Compound	Space group	System	Theory	Remark	Result	expt.
CsHgBrI2	P21/m	(010) surface, 6.7 Å film	HSE06 hybrid DFT	-	calculated band gap 3.89 eV	-
Y2OS2	P2_1/c, monoclinic	-	r2SCAN meta-GGA	-	volume 19.3 Å³ per atom	volume = 19.20 Å³/atom (293 K, diffraction)
ordered K0.5Na0.5H	P4/mmm, tetragonal	-	r2SCAN+D3(BJ)	-	calculated band gap 3.01 eV	-
SrAlO3	Pm-3m, cubic	-	rSCAN	-	DOS near EF (about ±0.4 eV) 0.708 states/eV per atom	-
ordered Mg0.2Hg0.8Se0.2Te0.8	Imm2, orthorhombic	V_Hg^{0} (site 4 of 4), 30-atom host supercell, chemical potentials taken from the elemental phases	PET-OMAD-S (machine-learned potential)	-	defect formation enthalpy ΔHf 1.69 eV	-
Gd3InO6	Cmc21	neutral Gd vacancy (site 1 of 2), 40-atom cell	DFT (PBEsol)	-	average outward relaxation of the first-neighbor shell around the defect 0.342 Å; maximum displacement of a host atom from its unrelaxed position 0.545 Å	-
Pd2Ag7	P-31m, trigonal	(10-10) face, 17.0 Å thick	GAM	-	work function 4.08 eV	-
Be2GeSiAs2P2	P1	-	SCAN0	-	volume 17.8 Å³ per atom	-
CoPd5As	P4/mmm, tetragonal	Pd_As^{0}, simulation box of 28 atoms	EV93	-	DOS near EF (about ±0.4 eV) 0.832 states/eV per atom; total magnetic moment per cell 0.000 Bohr magnetons; maximum site-projected spin moment 2.235 Bohr magnetons	-
Hf2CN	R3m, rhombohedral	N_C^{0}, simulation box of 28 atoms	r2SCAN+D3(BJ)-ATM	-	DOS near EF (about ±0.4 eV) 0.295 states/eV per atom	-
ordered Cd0.5Hg0.5S0.25Te0.75	R3m, rhombohedral	(11-20) face, 11.2 Å thick	PET-MAD-S 1.6 (machine-learned potential)	-	γ_surf 0.19 J/m2	-
ordered AlP0.5As0.5	I-42d, tetragonal	(110) face, 3.9 Å thick	DFT (PBEsol)	-	γ_surf 0.73 J/m2	-
Cs3SO4F	P-43m, cubic	O_i^{0}, simulation box of 36 atoms	WC	doubtful: differences from other cells or methods may come from unequal k-meshes, smearings or other settings	maximum site-projected spin moment 1.509 Bohr magnetons	-
Ca2Ni2Ga3	C2/m	(100) surface, 8.9 Å film	r2SCAN meta-GGA	-	γ_surf 1.06 J/m2	-
Ba2Au5Ga	I4mm, tetragonal	(100) face, 16.3 Å thick	r2SCAN meta-GGA	-	work function 3.81 eV	-
Mg2GaSbN4	Pmn2_1, orthorhombic	Co_Ga, sublattice concentration 1/4	DFT (PBEsol)	-	calculated largest energy gap near the Fermi level 0.340 eV; calculated electronic gap between occupied and empty levels 0.340 eV	-